- CoMn (P3m1), +2.4% biaxial strain in the (10-10) plane: MEAM (force field) ΔE vs. the undeformed cell 10.10 meV/atom, average of the two in-plane principal stresses (tension taken as positive) 5.599 GPa
- Ti4VIn3 (I4/mmm), +2% [100] uniaxial strain: PET-OMAD-S (machine-learned potential) atomic volume 18 Å^3/atom
- AgAlSe2 (Amm2): r²SCAN+D3(BJ) (remark: doubtful: it includes the strain energy of another functional's geometry) energy relative to the I-42d ordering 157.2 meV/atom
- rock-salt zinc telluride: PBEsol DOS within ~0.2 eV of E_F 0.504 states/eV per atom, modulus of rigidity (Hill average) 26.13 GPa, isotropic Young's modulus in the Voigt–Reuss–Hill (VRH) scheme 69.14 GPa, C11 119.3 GPa, C12 38.06 GPa, C44 19.29 GPa; vs expt.: ZnTe (F-43m): shear modulus 23.5 GPa, Young's modulus 61.1 GPa
- K3CeSb2S8 (P21/c): r²SCAN total magnetic moment per atom 0.1 μB/atom
- C14H16Cu2N8S4 (P-1), at 2 GPa: PBEsol+SOC total magnetic moment per atom 0.0 μB/atom
- CaZnO2 (Pmmn), +2.4% biaxial strain parallel to (001), zero out-of-plane strain: PBEsol CBM effective mass 0.29 m_0
- TiPtSe2Te2 (P3m1), -3% [1-100] uniaxial strain: r²SCAN+D3(BJ) avg. transverse strain ε_T 1.338 %
- AuCuPdSn (Ama2): PBEsol atomic volume 16 Å^3/atom
- Ca2TiBiO6 (R3): MACE-MPA-0 (machine-learned potential) modulus of rigidity (Hill average) 38.45 GPa, isotropic Young's modulus in the Voigt–Reuss–Hill (VRH) scheme 101.7 GPa, C11 194.0 GPa, C12 92.00 GPa, C13 58.44 GPa, C33 108.4 GPa
- LiCo3C (Pm-3m): SevenNet-l3i5 (machine-learned potential) aggregate compressional wave velocity V_P 6.321 km/s, v_t (polycrystal) 3.157 km/s, θ_D from the mean sound velocity 483.5 K
- ZrTi3Pt4In2Sb2 (C2): PBEsol harmonic mean of the directional hole effective masses 0.736 m_0
- AuBiO2 (P2_1/m): r²SCAN+D3(BJ) calculated minimum vertical band gap 1.836 eV
- Ir2CoRuSi2 (P3m1): HSE06 calculated VBM–CBM gap 0.0 eV
- ZrCuSiP (P4/nmm): PBEsol atomic volume 15 Å^3/atom
- TaNb3Co2Si4 (C2): optB86b-vdW ΔH_f -0.7 eV atom⁻¹
- H4MnO2Cl2 (C2/m), -3% uniaxial strain along [001]: PBEsol (remark: not the ground state) harmonic mean of the directional hole effective masses 1.805 m_0, largest on-site spin moment 4.450 μ_B, ΔE vs. the undeformed cell 1.446 meV/atom, uniaxial stress σ (positive in tension) -1.044 GPa
- TaZn2 (Fd-3m): r²SCAN+rVV10 ΔH_f -0.2 eV atom⁻¹
- TaTi3C4 (Pm-3m): PET-MAD-S 1.6 (machine-learned potential) atomic volume 10 Å^3/atom
- Mn2Fe4SiGe (P4/mmm): SevenNet-0 (machine-learned potential) atomic volume 11 Å^3/atom
- C4H6N4O3Te2 (P-1): rVV10 atomic volume 12 Å^3/atom
- Ti4CrNi3 (P4/mmm): PET-OMat-S (machine-learned potential) bulk elastic modulus 149 GPa
- WO3 (P4/nmm): N12-SX atomic volume 14 Å^3/atom; vs expt.: volume 13.83 Å³/atom (diffraction)
- Ge2TeS3 (C2): TASK CBM effective mass 1.00 m_0